Crystal  Space group  Case  Method  Remark  Result  observed
Ba1 K1 Sb1  P$\bar{6}$2m  -  MN12-SX  -  average electron effective mass 0.25 m_0  -
Al4 Co1 U1  P$\bar{6}$2m  +2% [0001] uniaxial strain  DFT-PBEsol  -  a 8.993 angstrom; c-axis length 4.141 angstrom; density 6.953 g/cm^3; mean nearest-neighbor separation 2.546 angstrom; shortest Co nearest-neighbour distance 2.323 angstrom; longest Co–X distance (X = first-shell neighbor) 2.724 angstrom  unstrained Al4 Co1 U1 (P-62m): a = 9.161, c = 4.114 Å (293 K, diffraction)
AcCd2BiO6  R3  -3.6% biaxial strain in the (0001) plane  MACE-MPA-0 (machine-learned potential)  -  mean atomic volume 15.4 Å^3/atom  -
Mg2 Pb2 S1 Se3  P4mm  under biaxial strain of +3% in the (110) plane  DFT (r2SCAN)  -  mean atomic volume 26.1 Å^3/atom  -
C2 Cu1 K2 O6  Fdd2  at a pressure of 9 GPa  r2SCAN+D3(BJ)  -  largest local spin magnetic moment μ$_{spin}$ 0.665 μ_B  -
Fe2P-type Pd$_2$Ge  -  -  r2SCAN+rVV10  -  formation energy per atom -0.54 eV/atom  -
Be3 Pb3 S2 Se4  Cm  -1.5% [010] uniaxial strain  PBEsol+D3(BJ)  -  mean atomic volume 22.8 Å^3/atom  -
Cu2 Ir1 Te6  P$\bar{3}$1m  -  DFT (LDA)  -  average DOS within approximately ±0.2 eV of the Fermi level 0.608 states/eV per atom  -
CrMnPt4Al2  P4/mmm  -  DFT (r2SCAN)  not the ground state  magnetic moment per atom 1.05 μ_B/atom  -
B4 Ti1  Immm  -  RPA@PBEsol  doubtful: it includes the strain energy of another functional's geometry  formation energy per atom -0.22 eV/atom  -
O11 Sb4 Ta2  P$\bar{1}$  under biaxial strain of +1.5% in the (001) plane  DFT (r2SCAN)  doubtful: a label or description may not fit the structure that was computed  longest Sb–X distance (X = first-shell neighbor) 2.725 angstrom  -
Ag6HgGa  P4/mmm  -  hybrid DFT (HSE06)  without LO-TO splitting  highest Γ-point phonon frequency 149 cm-1  -
Ca2 Cl6 Pb1  P$\bar{3}$1m  -  vdW-DF-cx  -  calculated min. direct gap 4.003 eV  -
O8 Sr1 Ti1 V2  P$\bar{3}$m1  -  DD-r2SCANH  -  calculated min. direct gap 4.523 eV  -
sulfur(IV) oxide (SO$_2$)  Aea2  -2% [010] uniaxial strain  HSE06+D3  -  a 6.147 angstrom; unit cell dimension b 5.835 angstrom; c-axis length 6.300 angstrom; density 1.883 g/cm^3; mean nearest-neighbor separation 1.423 angstrom; shortest S nearest-neighbour distance 1.423 angstrom  SO2 (Aea2): a = 6.07, b = 5.94, c = 6.14 Å (143 K, diffraction, on the paper's own axes); unstrained SO2 (phase not stated): density = 1.928 g/cm³ (82 K)
VO2  Fm-3m  on the lattice of WO2  PET-OMat-S (machine-learned potential)  -  arithmetic mean of the Voigt and Reuss shear moduli 57.04 GPa; Hill-averaged Young's modulus 146.7 GPa; elastic modulus C$_{11}$ 350.2 GPa; elastic modulus C$_{12}$ -3.55 GPa; elastic modulus C$_{44}$ 20.16 GPa; isotropic Poisson ratio (VRH) 0.286  -
Bi2 Cd1 S4  R$\bar{3}$m  -  PET-MAD-S 1.6+D3(BJ) (machine-learned potential)  -  elastic modulus C$_{44}$ 19.47 GPa; isotropic Poisson ratio (VRH) 0.270  -
Hf3 Ru4 Zn1  R$\bar{3}$m  -  DFT-PBEsol  -  mean atomic volume 15.7 Å^3/atom  -
Bi1 Ca2 In1 S5  Cmc2$_1$  at a pressure of 4 GPa  DFT-PBEsol  -  hole conductivity effective mass (directional harmonic mean) 0.673 m_0  -
Cu1 Ni8 Pt1 Sn2  P3m1  -  DFT-PBEsol  -  formation energy per atom -0.06 eV/atom  -
Al5 Co1 Pt4  P4/mmm  under +1.5% shear between [001] and [100]  v2-sregTM  -  magnetic moment per atom 0.08 μ_B/atom  -
Na2SiSe3  Cmc21  +0.5% biaxial strain in the (001) plane  DFT-PBEsol  -  hole conductivity effective mass (directional harmonic mean) 0.986 m_0; energy difference ΔE with respect to the unstrained lattice 0.142 meV atom⁻¹; mean in-plane stress (negative in compression) 0.279 GPa  -
Be1 Mg5 S1 Se5  R3  -  PET-MAD-S 1.6 (machine-learned potential)  -  arithmetic mean of the Voigt and Reuss shear moduli 20.56 GPa; Hill-averaged Young's modulus 54.50 GPa; elastic modulus C$_{11}$ 82.86 GPa; elastic modulus C$_{12}$ 40.73 GPa; elastic modulus C$_{13}$ 34.44 GPa; elastic modulus C$_{33}$ 82.85 GPa  -
HfTiVTa2C5  Pm  +2.4% biaxial strain in the (001) plane, other dimensions held  hybrid DFT (HSE06)  -  average DOS within approximately ±0.4 eV of the Fermi level 0.241 states/eV per atom; energy difference ΔE with respect to the unstrained lattice 26.39 meV atom⁻¹; mean in-plane stress (negative in compression) 15.59 GPa  -
Ag1 Au1 Ca4 O6  Cmcm  at a pressure of 20 GPa  DFT-PBEsol  doubtful  hole conductivity effective mass (directional harmonic mean) 0.684 m_0  -
Ag1 Cu4 Pt2 Ru1  R$\bar{3}$m  -  GAM  -  average DOS within approximately ±0.2 eV of the Fermi level 0.557 states/eV per atom; spin polarization around the Fermi energy -61.44 %; largest local spin magnetic moment μ$_{spin}$ 1.817 μ_B  -
Sn2SSeTe2  C2  C2 order with 50% unlike pairs  DFT-PBEsol  -  formation energy per atom -0.18 eV/atom  -
Hg6 Pd1  R$\bar{3}$m  -  PET-OMat-S (machine-learned potential)  -  mean atomic volume 31.1 Å^3/atom  -
Ba2 Cl2 P1 Tl1  P$\bar{6}$m2  -  PBE0@PBE  -  calculated E$_g$ 2.01 eV  -
Cd4 Ge1 O8 Si1  P2/m  under biaxial strain of +1.6% in the (010) plane  PET-MAD-S 1.6 (machine-learned potential)  -  mean atomic volume 11.4 Å^3/atom  -
Cd2 Mg3 S3 Se2  Imm2  under biaxial strain of -1.6% in the (010) plane  DFT (r2SCAN)  -  a 4.077 angstrom; unit cell dimension b 4.224 angstrom; c-axis length 28.59 angstrom; density 3.723 g/cm^3; mean nearest-neighbor separation 2.483 angstrom; shortest Cd nearest-neighbour distance 2.547 angstrom  -
O1 S1 Y1  P1  -  SevenNet-0 (machine-learned potential)  -  bulk elastic modulus 75 GPa  -